Computed values

| formula | space group | system | theory | remark | result | observed |
|---|---|---|---|---|---|---|
| Mg6Pd2Al | No. 164 | - | PBEsol | - | volume per atom 17.9 Å^3/atom | - |
| Cu3Ni | No. 166 | - | r²SCAN | without LO-TO splitting | ω_max(Γ) 276 cm-1 | - |
| Fe2CoIr6 | No. 162 | - | SevenNet-l3i5 (machine-learned potential) | - | incompressibility 230 GPa | - |
| LaFeF6 | No. 225 | +0.8% biaxial strain in the (110) plane | CAM-B3LYP | - | net magnetization 0.62 Bohr magnetons per atom | - |
| Fe2AlGe | No. 123 | - | r²SCAN | - | volume per atom 11.4 Å^3/atom | - |
| MnGa2Se4 | I-4 | - | v2-sregTM | - | largest local magnetic moment (spin contribution) 4.312 Bohr magnetons | ordered moment 4.8 μB (for Mn, neutron powder diffraction at 4.2 and 3 K) |
| In2B3N5 | I-4m2 | at 2 GPa | r²SCAN | - | cell length a 2.841 Å; c 22.29 Å; ρ 6.132 g/cc; nearest-neighbor distance averaged over all atoms 1.769 Å | - |
| LiTaN2 | No. 122 | - | LAK | - | calculated lowest direct band-gap energy E_dir 3.007 eV | - |
| Ni2PtFe | No. 123 | - | EAM (force field) | - | highest Γ-point phonon frequency of the simulation cell 281.1 cm-1; mixing energy relative to Ni3Fe and Pt3Fe in the Pm-3m structure -62.30 meV atom⁻¹ | - |
| open-framework silicon (Si24) | - | +1% biaxial strain in the (010) plane | HSE06 | - | distance from Si to its farthest first-shell neighbor 2.386 Å; (010) out-of-plane strain -0.390 % | - |
| In3AlAs2Sb2 | No. 156 | +2% uniaxial strain along [0001] | GAM | - | energy relative to the unstrained structure 3.024 meV atom⁻¹; uniaxial stress (tension positive) 1.497 GPa | - |
| L12 Fe3Ga | - | +1% biaxial strain in the (001) plane | HSE03 | - | volume per atom 12.7 Å^3/atom | unstrained Fe3Ga (Pm-3m): volume 12.67 Å³/atom (diffraction) |
| SrRuRhP2 | No. 119 | - | r²SCAN | - | phonon-limited in-plane resistivity ρ_ab at 300 K 22.20 μΩ cm; phonon contribution to the c-axis resistivity at 300 K 72.71 μΩ cm; electron-phonon mass enhancement parameter λ 0.327; electron mean free path at 300 K 8.049 nm | - |
| Sr2Au | No. 58 | +2.4% biaxial strain in the (010) plane, other dimensions held | LDA | - | density of electronic states g(E) within roughly 0.2 eV on either side of the Fermi level 0.588 states/eV per atom | - |
| CaF2-type platinum dialuminide | - | -3.6% uniaxial strain along [001] | PET-OMAD-S (machine-learned potential) | without LO-TO splitting | ω_max(Γ) 330 cm-1 | - |
| SrCd3O4 | No. 221 | - | PBEsol | - | volume per atom 13.8 Å^3/atom | - |
| CaPbSn2Te4 | P2/m | - | r²SCAN | - | average Ca-site bond length (6 nearest neighbors) 3.210 Å | - |
| Al5PAs4 | No. 160 | - | PBEsol | doubtful: two programs disagree under PBEsol | average ε_∞ 9.250 | - |
| HfSn2O6 | No. 162 | - | PBEsol | - | static k value 17.4 | - |
| Rb2CdI3Cl | No. 71 | - | r²SCAN | - | m_e* 0.45 m_e | - |
| Ba6Bi3IBr2 | C2/m | - | r²SCAN | - | orientationally averaged effective hole mass (harmonic average) 0.590 m_e | - |
| Sn3S2Se4 | P3m1 | - | r2SCAN+D3(BJ) | - | E_f -0.48 eV per atom | - |
| BaLaCuS2Se | No. 63 | - | PET-MAD-S 1.6 (machine-learned potential) | - | volume per atom 26.7 Å^3/atom | - |
| AgPO3 | C2/m | - | HISS+SOC | - | volume per atom 11.0 Å^3/atom | AgPO3 (P21/c): volume 13.24 Å³/atom (293 K, diffraction) |